First-principles data

Crystal; Symmetry; Case; Functional; Remark; Result; lab value
Ru5Rh; #25; Pt at the Ru position (site 4 of 7), 10% Pt; DFT (r2SCAN); -; density of states within about 0.4 eV of the Fermi level 0.964 states/eV per atom; -
Rh3Si2; P-3m1; (0001) surface, 10.1 Å film; DFT-PBE; -; density of states within about 0.2 eV of the Fermi level 0.549 states/eV per atom; -
ZrSiGeO6; #3; -; DFT-PBE; doubtful: it includes the strain energy of another functional's geometry; energy of mixing from ZrSi2O6 and ZrGe2O6 in the C222 structure 4.018 meV/atom; -
ordered Cd0.5Hg0.5Te; #115; Al at the Hg position, 1 in 8; DFT-PBE; -; calculated gap between filled and empty levels 0.000 eV; -
w-AlN; -; (10-10) slab, 13.5 Å film; PET-MAD-S 1.6 (machine-learned potential); -; surface energy 2.4 J/m2; -
Ca2Pb3Sn2Sb; #115; -; DFT-PBE; doubtful; energy of mixing from Ca2Pb3Sn3 and Ca2Pb3Sb3 in the P-4m2 structure 0.774 meV/atom; -
ordered In0.5Ga0.5Te; #123; neutral missing In atom, 32-atom cell; DFT (r2SCAN); -; "mean outward shift of the defect site's first shell of neighbours 0.022 Å; largest shift of a host atom 0.051 Å"; -
SnGeSiN4; #6; Bi at the Sn position (site 1 of 2), 1 in 4; MACE-MPA-0 (machine-learned potential); -; substitution energy 2.2 eV; -
PbScAlSnO6; R3; -; DFT-PBEsol; -; "hole mass (harmonic mean over directions) 1.796 m_e; energy of mixing from PbAl2SnO6 and PbSc2SnO6 in the R3 structure -11.41 meV/atom"; -
Sn2Ge2S7Se; P3m1; -; PET-OMAD-S+D3(BJ) (machine-learned potential); -; bulk modulus 47 GPa; -
MgZnIn4O8; #216; -; MACE-MPA-0 (machine-learned potential); -; "shear modulus (Hill average) 55.33 GPa; Young's modulus (Hill average) 145.3 GPa; elastic constant C11 183.8 GPa; elastic constant C12 102.8 GPa; elastic constant C44 68.17 GPa; Poisson's ratio (Hill average) 0.313"; -
Cu2Mn2AsSb; P4mm; neutral Cu vacancy, 24-atom cell, from the pure elements; DFT-PBEsol; not the ground state; defect formation energy -0.3 eV; -
Ti2Al2CN; #44; -; PET-MAD-S 1.6 (machine-learned potential); -; lowest optical phonon at the zone centre (negative if imaginary) 190.8 cm⁻¹; -
BeCdSn2P4; #82; (100) slab, 11.3 Å film; HSE06@PBE; -; calculated band gap 1.5 eV; -
chalcopyrite CuAlSe2; -; (110) slab, 7.9 Å film; PBE+D3(BJ); doubtful: it includes the strain energy of another functional's geometry; surface energy 0.6 J/m2; -
InScNP; #160; (11-20) slab, 5.6 Å film; DFT-PBE; doubtful: it includes the strain energy of another functional's geometry; surface energy 0.7 J/m2; -
CoAu3; #221; -; EAM (force field); not the ground state; volume 15 Å³/atom; -
Zr2HfNbO8; #121; -; SevenNet-0 (machine-learned potential); doubtful: the cell and its end members may not have kept one structure; energy of mixing from ZrNbO4 and ZrHfO4 in the P-4m2 structure 6.802 meV/atom; -
TaNbC; #156; Cr at the Nb position, 1 in 9; DFT (r2SCAN); -; density of states within about 0.4 eV of the Fermi level 0.345 states/eV per atom; -
HfNb2VC4; #160; neutral missing vanadium atom, 32-atom cell, from the pure elements; r²SCAN+SOC; doubtful: it includes the strain energy of another functional's geometry; defect formation energy 5.6 eV; -
ordered In0.5Ga0.5N; #160; (11-20) slab, 5.1 Å film; HSE06@PBE; -; calculated band gap 1.4 eV; In0.5Ga0.5N (alloy, wurtzite, P63mc): band gap = 1.75 eV (film, 295 K, optical absorption)
θ-CuGa2; -; Pt at the Cu position, 1 in 8; DFT (LDA); -; substitution energy -1.2 eV; -
Nb2CP MAX phase; -; (11-20) slab, 8.2 Å film; rev-vdW-DF2; doubtful: it includes the strain energy of another functional's geometry; surface energy 2.8 J/m2; -
HfSTe; #186; 2D slab, 2 layers; PBE+D3(BJ); -; work function 5.2 eV; -